Formula	Space group	Case	experiment	Functional	Remark	Result
NbSSe	P-3m1	-	-	PBE+D3(BJ)	-	formation energy from the elements -1.02 eV atom⁻¹
SnTi$_2$ZrTe$_8$	P2/m	neutral Te vacancy ($\mathrm{V_{Te}}$) (next to 2 Ti and 1 Zr), relative to the pure elements, supercell of 24 atoms	-	PET-OMAD-S (machine-learned potential)	doubtful: it includes the strain energy of another functional's geometry	E$_{form}$ 1.49 eV
Hf3ZrO8	Pmm2	N substituting for O (site 2 of 6), 6.25% N	-	vdW-DF	-	total spin moment m$_s$ of the cell 1 Bohr magnetons; max. atomic spin moment m$_s$ 0.620 Bohr magnetons
Sr$_3$AsCl$_3$	Pm-3m	neutral Cl vacancy ($\mathrm{V_{Cl}}$), relative to the pure elements, supercell of 28 atoms	-	PET-OMat-S (machine-learned potential)	-	E$_{form}$ 4.54 eV
Al3Ga3As4Sb2	Cm	-	-	RPBE	-	calculated bandgap energy 0.74 eV
(100) Ga$_3$SbS$_4$ surface	I4/mmm	5.5 Å thin film	-	PBE	-	γ$_{surf}$ 0.12 J/m2
Co9Cu	Amm2	-	-	MACE-MPA-0 (machine-learned potential)	without LO-TO splitting	ω$_{max}$(Γ) 255 cm^-1
(100) wurtzite-derived MgGeN$_2$ surface	-	13.7 Å thin film	-	HSE06@PBE	-	valence band maximum below the vacuum level 5.72 eV
(110) zincblende ZnSe surface	F-43m	10.1 Å thin film	bulk ZnSe (zincblende, F-43m): band gap = 2.7 eV (298 K)	HSE06@PBE	-	calculated min. direct gap 2.669 eV
Al3InN4	P-43m	-	-	PBEsol	-	a 4.525 Å
WSSe	Cm	freestanding sheet, 2 monolayers	-	rev-vdW-DF2	doubtful	E$_{vac}$ − E$_{CBM}$ 3.94 eV
ordered Cd$_{0.5}$Zn$_{0.5}$Se	P3m1	-	Cd0.5Zn0.5Se (alloy, F-43m): band gap = 2.1 eV (experimental value quoted from Adachi's 2009 compilation)	HSE06@PBE	-	calculated min. direct gap 1.754 eV
TiS$_3$	P2$_1$/m	freestanding sheet, 2 monolayers	-	rev-vdW-DF2	-	cleavage energy E$_{cl}$ 0.39 J/m2
(100) Th2S3-type Ti$_2$O$_3$ surface	-	7.9 Å thin film	-	MACE-MPA-0 (machine-learned potential)	-	γ$_{surf}$ 0.43 J/m2
spinel Ga$_2$ZnO$_4$	Fd-3m	neutral Ga vacancy ($\mathrm{V_{Ga}}$), supercell of 28 atoms	-	PBE	-	average outward breathing displacement of the defect's nearest neighbours 0.182 Å; largest displacement of a host atom 0.200 Å
MoWO4	Pc	-	-	PET-OMAD-S (machine-learned potential)	-	V/N 11.0 Å3/atom
CeHfN2	P4/mmm	-	-	MACE-MPA-0 (machine-learned potential)	-	formation energy from the elements -1.56 eV atom⁻¹
PdSe2	Pa-3	-	-	r2SCAN	-	a 6.237 Å
AlBaSi	P-6m2	La substituting for Ba ($\mathrm{La_{Ba}}$), sublattice concentration 1/8	-	r2SCAN	-	near-Fermi-level density of states (DOS, window half-width ≈ 0.4 eV) 0.436 states/eV per atom
ordered In$_{0.5}$Al$_{0.5}$Sb	C2	-	-	PET-OMat-S+D3(BJ) (machine-learned potential)	-	V/N 31.9 Å3/atom
NaBiSeTe	R3m	(11-20) surface, 8.7 Å film	-	LAK	-	E$_{vac}$ − E$_{CBM}$ 3.39 eV
LuNi2B2C	I4/mmm	(100) surface, 5.1 Å film	-	r2SCAN	doubtful: it includes the strain energy of another functional's geometry	γ$_{surf}$ 2.54 J/m2
Co$_4$YSi	P-6m2	-	-	PBE	-	a 5.052 Å; cell length c 3.720 Å
Cd$_2$MgTeS$_2$	Cc	-	-	PBE0@PBE	-	calculated bandgap energy 2.78 eV